cubic zirconia (Fm-3m, No. 225) / HSEsol / computed E_g (direct) 5.381 eV; vs observed: ZrO2 (monoclinic, P21/c): smallest direct gap 5.3 eV (electron energy loss spectroscopy)
β-strontium cyanamide (R-3m, No. 166) / optB88-vdW / computed E_g (direct) 3.999 eV